First-principles data

When Mg3Cu2O4Cl2 [I4/mmm] is calculated with SevenNet-l3i5 (machine-learned potential) (remark: doubtful: it includes the strain energy of another functional's geometry), the formation energy is -1.41 eV/atom.

We ran LDA on tetragonal Hf₃Si₅C₈ [P4̄, no. 81] and found that its volume is 12.0 Å³/atom.

When rhombohedral AgLiSb₂F₁₂ [R3̄m, no. 166] (external pressure of 5 GPa) is calculated with HSE06@PBE, the calculated smallest direct gap is 3.670 eV.

We ran PBE+D3 on gray antimony (Sb) (+1% (0001) biaxial strain) and found that its volume is 31.7 Å³/atom. In the lab, unstrained Sb (R-3m) shows a volume of 30.14 Å³/atom (diffraction).

When C11b tungsten disilicide (uniaxial strain ε = +1.2% along [110]) is calculated with LDA+SOC, the calculated band gap is 0.00 eV. In experiments on WSi2 (hexagonal, P6222), the band gap is 0.4 eV (film, thermal gap from intrinsic region above 800 K, metastable phase, sheet resistivity vs temperature).

We ran BLYP+D3 on a sheet of In6TeSe3S2 (remark: doubtful) and found that its ionization potential is 5.71 eV.

We ran GGA-PBE on tetragonal NbNO [I4₁md, no. 109] (external pressure of 16 GPa) and found that its lattice constant a is 3.894 Å, its lattice constant c is 9.723 Å, its density is 5.537 g/cm³, its mean distance to the nearest neighbour is 1.920 Å, its shortest distance from O to its first shell of neighbours is 1.951 Å and its longest distance from O to its first shell of neighbours is 1.951 Å.

We ran HSE06@PBE on Si2N2O [Cmc21] (+3% uniaxial strain along [010]) and found that its calculated smallest direct gap is 6.325 eV.

We ran GGA-PBEsol on tetragonal NaYGe₂O₆ [P4/mmm, no. 123] (external pressure of 4 GPa) and found that its change in volume is -1.905 %.

When trigonal SnSi₇C₄Ge₄ [P3m1, no. 156] is calculated with SevenNet-l3i5 (machine-learned potential), the volume is 16.2 Å³/atom.

We ran PET-MAD-S 1.6 (machine-learned potential) on tetragonal K₂NaCl₃ (potassium sodium chloride) [I4/mmm, no. 139] ((001) biaxial strain, ε∥ = -3%, ε⊥ = 0) and found that its energy relative to the unstrained cell is 10.07 meV/atom and its mean in-plane stress, positive in tension is -2.094 GPa.

We ran MACE-MPA-0+D3(BJ) (machine-learned potential) on monoclinic Y₃InN₄ (yttrium indium nitride) [C2/m, no. 12] (ordered C2/m structure with 42% unlike-atom pairs) and found that its volume is 14.0 Å³/atom.